Simulation summary

When La3Ta2N6 (I4/mmm) is measured, the volume is 15.38 Å³/atom (293 K, diffraction). At the optB86b-vdW level, La3Ta2N6 [I4/mmm] shows a volume of 15.1 Å^3/atom.
According to r²SCAN+rVV10, In5As3S3 [Cm] has a volume of 27.5 Å^3/atom.
At the PBEsol level, Sr₂Rh₁₂Sn₇ intermetallic [P-6, no. 174] shows a volume of 18.2 Å^3/atom.
According to r2SCAN, RbPaO₃ (rubidium protactinium oxide) [Pm-3m, no. 221] has a volume of 16.8 Å^3/atom.
At the r2SCAN level, BiMg₂VO₆ (bismuth magnesium vanadium oxide) [Cmcm, no. 63] shows a volume of 13.3 Å^3/atom.
According to r2SCAN, Ag2AuIn [I4/mmm] has a volume of 18.4 Å^3/atom.
At the PBE0 level, SrLu₂O₄ (strontium lutetium oxide) [Cmcm, no. 63] shows a volume of 14.2 Å^3/atom.
According to r2SCAN, La4Cu3Bi8 [P-4m2] has a volume of 28.4 Å^3/atom.
According to r²SCAN+rVV10, Sr₂Al₂O₅ (strontium aluminum oxide) [Ima2, no. 46] has a volume of 12.3 Å^3/atom.
At the r2SCAN level, Cu2 Mg1 Si1 Te4 [I-42m, no. 121] shows a volume of 27.7 Å^3/atom.
At the r2SCAN level, Ag2 Cd1 Ge1 O4 [I-4, no. 82] shows a volume of 13.9 Å^3/atom.
At the r2SCAN level, ScMgTl intermetallic [P6₃/mmc, no. 194] shows a volume of 22.3 Å^3/atom.
According to HSE06+D3, La1 O1 Se1 [Cmce, no. 64] has a volume of 20.0 Å^3/atom.
According to r²SCAN+rVV10, CuHg₂InSe₄ (copper mercury indium selenide) [Cm, no. 8] has a volume of 26.4 Å^3/atom.
According to r2SCAN, Sc₂Ru₅B₄ (scandium ruthenium boride) [Pbam, no. 55] has a volume of 11.5 Å^3/atom.
In the lab, PbCu2O2 (C2/c) shows a volume of 15.08 Å³/atom (diffraction). At the r²SCANh level, PbCu₂O₂ (lead copper oxide) [C2/c, no. 15] shows a volume of 15.1 Å^3/atom.
According to HSE06, RbBiZnTe₃ (rubidium bismuth zinc telluride) [Cmcm, no. 63] has a volume of 36.1 Å^3/atom.
At the r2SCAN level, Y4SbSe3 [I4/mmm] shows a volume of 25.5 Å^3/atom.
At the r2SCAN level, CaMg₄Ag₂ intermetallic [P4₂/mnm, no. 136] shows a volume of 22.7 Å^3/atom.
Measurements on Bi2S3 (Pnma) find a volume of 25.35 Å³/atom (diffraction). At the HSE06+D3 level, Bi₂S₃ (bismuth sulfide) [Pnma, no. 62] shows a volume of 23.6 Å^3/atom.
According to r²SCAN+rVV10, LiSr₄In₃ intermetallic [R-3m, no. 166] has a volume of 33.4 Å^3/atom.
According to r²SCAN+rVV10, H1 Rb1 S1 [P2₁/m, no. 11] has a volume of 25.6 Å^3/atom.
As measured, CdTe (F-43m) has a volume of 34.01 Å³/atom (diffraction). According to r²SCAN+rVV10, wurtzite CdTe has a volume of 34.7 Å^3/atom.
At the r2SCAN level, Sr₃Cu₂Si₃ (strontium copper silicide) [Amm2, no. 38] shows a volume of 25.9 Å^3/atom.
At the r2SCAN level, Ti₂InC MAX phase shows a volume of 15.1 Å^3/atom.
At the r2SCAN level, Hf3 O13 Pb4 Te1 [R3m, no. 160] shows a volume of 14.6 Å^3/atom.
At the r2SCAN level, Ta₂CoAl₈ intermetallic [P4/mmm, no. 123] shows a volume of 15.3 Å^3/atom.
At the r²SCAN+U level, Ca1 O7 P2 V1 [P-1, no. 2] shows a volume of 11.7 Å^3/atom.
When Ba2N (R-3m) is measured, the volume is 35.03 Å³/atom (293 K, diffraction). At the rev-vdW-DF2 level, Ba2N [R-3m] shows a volume of 34.0 Å^3/atom.
When Li2MoF6 (P42/mnm) is measured, the volume is 11.21 Å³/atom (diffraction). According to r2SCAN, trirutile-type Li₂MoF₆ has a volume of 11.1 Å^3/atom.
According to r2SCAN, P1 Ru1 Se1 [P2₁/c, no. 14] has a volume of 16.4 Å^3/atom.
At the r²SCAN+U level, Y2V2O7 [Fd-3m] shows a volume of 11.4 Å^3/atom.